{"formula": "Ag2O6PV", "sg": "No. 12", "measured": "volume 12.33 Å³/atom (diffraction)", "xc": "DFT-PBEsol", "mean atomic volume [A^3/atom]": 12.2}
{"formula": "pyrochlore Lu2O7Ti2", "xc": "DD-RSH-CAM", "calculated energy band gap [eV]": 5.46}
{"formula": "GeSi2Sn", "sg": "No. 9", "case": "+1% axial strain in the [001] direction", "xc": "SevenNet-0 (machine-learned potential)", "mean atomic volume [A^3/atom]": 24.6}
{"formula": "Al2SSe3Tl2", "sg": "No. 156", "xc": "optPBE-vdW", "remark": "without LO-TO splitting", "ω_max(Γ) [cm^-1]": 372}
{"formula": "Co4P4SeS3", "sg": "R3", "case": "+2.4% biaxial strain in the (10-10) plane, other dimensions held", "xc": "DFT-HSE06", "calculated lowest direct bandgap [eV]": 2.192}
{"formula": "CdHg2MgSe4", "sg": "No. 121", "case": "+1.6% axial strain in the [100] direction", "xc": "DFT-HSE06", "unit-cell parameter c [Å]": 12.09, "D_calc [g/cc]": 6.194, "mean nearest-neighbour (NN) spacing [Å]": 2.618, "distance from magnesium to the closest atom in its first coordination shell [Å]": 2.586, "maximum distance from Mg to its first-shell neighbors [Å]": 2.586, "avg. transverse strain εT [%]": -0.659}
{"formula": "Mn2P2Sr", "sg": "No. 164", "xc": "PET-OMat-S (machine-learned potential)", "lowest zone-center optical phonon frequency (negative if imaginary) [cm^-1]": 128.9}
{"formula": "C3Hf2Ta2", "sg": "No. 139", "xc": "SevenNet-0 (machine-learned potential)", "E_form [eV per atom]": -0.72}
{"formula": "LaAuPd2", "sg": "R3m", "case": "on the lattice of LaAuCu2", "xc": "SevenNet-0 (machine-learned potential)", "remark": "without LO-TO splitting", "ω_max(Γ) [cm^-1]": 212}
{"formula": "Ga3P4Sb", "sg": "No. 156", "xc": "DFT-PBEsol", "remark": "without LO-TO splitting", "ω_max(Γ) [cm^-1]": 364}
{"formula": "CrO3Y", "sg": "No. 167", "case": "constrained to the LaCrO3 lattice", "measured": "unstrained CrO3Y (orthorhombic perovskite, Pnma): ordered moment 3 μB (for Cr, neutron diffraction)", "xc": "DFT-HSE06", "largest local magnetic moment (spin contribution) [Bohr magnetons]": 2.476}
{"formula": "Ge2Rh2Ti", "sg": "No. 139", "case": "(001)-plane biaxial strain: +1%", "xc": "DFT-r2SCAN", "lowest zone-center optical phonon frequency (negative if imaginary) [cm^-1]": 66.16}
{"formula": "MnP-type GeNi", "case": "(001)-plane biaxial strain: -3%", "measured": "unstrained GeNi (Pnma): volume 13.40 Å³/atom (diffraction)", "xc": "DFT-HSE06", "mean atomic volume [A^3/atom]": 12.8}
{"formula": "hexagonal perovskite BaNiO3", "case": "+3% equibiaxial strain in (0001), other strain components zero", "xc": "DFT-HSE06", "calculated energy band gap [eV]": 3.21}
{"formula": "NaLiLaYTe4", "sg": "P2/m", "xc": "DFT-PBEsol", "remark": "doubtful", "conduction-band effective mass [m_0]": 0.42}
{"formula": "N2WZn", "sg": "No. 194", "case": "(10-10)-plane biaxial strain: -0.75%", "xc": "MN12-SX", "calculated energy band gap [eV]": 1.03}
{"formula": "α-CTa2", "xc": "optB88-vdW", "density of electronic states g(E) within roughly 0.4 eV on either side of the Fermi level [states/eV per atom]": 0.280}
{"formula": "KYSe2", "sg": "R-3m", "xc": "HISS", "calculated energy band gap [eV]": 3.21}
{"formula": "C3Y2Zr", "sg": "No. 139", "xc": "DFT-HSE06", "C33 [GPa]": 284.9, "C44 [GPa]": 83.93, "Poisson's ratio (Voigt–Reuss–Hill average)": 0.261, "isotropic aggregate VP [km/s]": 6.913, "polycrystalline shear wave velocity [km/s]": 3.931, "elastic Debye temperature θD [K]": 527.2}
{"formula": "V6NiPt", "sg": "Pm-3", "case": "on the lattice of Ta6NiPt", "xc": "DFT-r2SCAN", "remark": "without LO-TO splitting", "ω_max(Γ) [cm^-1]": 177}
{"formula": "fergusonite LaNbO4", "case": "(010)-plane biaxial strain: +1%", "measured": "unstrained LaNbO4 (C2/c): refractive index 2.2 (at 589 nm, greatest principal value)", "xc": "r²SCAN+D3(BJ)-ATM", "average high-frequency dielectric constant": 4.392, "long-wavelength refractive index n∞ averaged over polarisation directions": 2.096}
{"formula": "Ba9SeTe2", "sg": "No. 12", "xc": "DFT-r2SCAN", "mean atomic volume [A^3/atom]": 57.6}
{"formula": "Ga2Ir3Sr", "sg": "No. 191", "xc": "MS1", "mean atomic volume [A^3/atom]": 17.5}
{"formula": "Ti2Ru3RhAl2", "sg": "P4/mmm", "xc": "DFT-r2SCAN", "E_form [eV per atom]": -0.93}
{"formula": "In4P3Sb", "sg": "Pmm2", "xc": "DFT-r2SCAN", "remark": "doubtful: the gap is so narrow that the bands may be inverted", "harmonic average of the effective mass of holes over crystal directions [m_0]": 0.091}
{"formula": "Cl2CuRb", "sg": "No. 12", "xc": "DFT-r2SCAN", "average high-frequency dielectric constant": 2.143, "long-wavelength refractive index n∞ averaged over polarisation directions": 1.464}
{"formula": "RuTiZr", "sg": "No. 107", "xc": "DFT-HSE06", "calculated energy band gap [eV]": 0.00}
{"formula": "BIn3P4", "sg": "No. 25", "xc": "GFN1-xTB (tight binding)", "lowest zone-center optical phonon frequency (negative if imaginary) [cm^-1]": 39.45}
{"formula": "ZrTi2Se6", "sg": "P-3m1", "xc": "r²SCAN+D3(BJ)", "lowest zone-center optical phonon frequency (negative if imaginary) [cm^-1]": 23.86}
{"formula": "AlAs3In3Sb", "sg": "No. 25", "case": "under 2 GPa", "xc": "DFT-r2SCAN", "lowest zone-center optical phonon frequency (negative if imaginary) [cm^-1]": 43.62}
{"formula": "IrCu", "sg": "P4mm", "xc": "PET-OMat-S (machine-learned potential)", "bulk modulus K [GPa]": 213}
{"formula": "B2 RhAl", "sg": "Pm-3m", "case": "-3% biaxial strain in the (110) plane", "xc": "DFT (LDA)", "mean atomic volume [A^3/atom]": 12.4}